Computed values

DFT (PBEsol) gives cubic CsH (cesium hydride) in Pm3̄m a Poisson's ratio (Hill average) of 0.186, a longitudinal speed of sound in a polycrystal of 2.650 km/s, a transverse speed of sound in a polycrystal of 1.647 km/s and an elastic Debye temperature of 182.9 K.
DFT (PBEsol) gives zinc-blende magnesium selenide in F4̄3m a Poisson's ratio (Hill average) of 0.358, a longitudinal speed of sound in a polycrystal of 4.558 km/s, a transverse speed of sound in a polycrystal of 2.144 km/s and an elastic Debye temperature of 242.0 K.
DFT (PBE) gives PbTiO3 in Pm-3m (on the lattice of PbZrO3) a Poisson's ratio (Hill average) of 0.233, a longitudinal speed of sound in a polycrystal of 4.563 km/s, a transverse speed of sound in a polycrystal of 2.692 km/s and an elastic Debye temperature of 362.6 K. As measured, unstrained PbTiO3 (perovskite, P4mm) has a Poisson's ratio of 0.2 (ceramic, approximate). As measured, unstrained PbTiO3 (P4mm) has a Debye temperature of 337 K (polycrystal, calorimetric, specific heat).
DFT (PBE) predicts that cubic Ba₂YbSbO₆ in Fm3̄m has a Poisson's ratio (Hill average) of 0.237, a longitudinal speed of sound in a polycrystal of 5.832 km/s, a transverse speed of sound in a polycrystal of 3.425 km/s and an elastic Debye temperature of 457.7 K.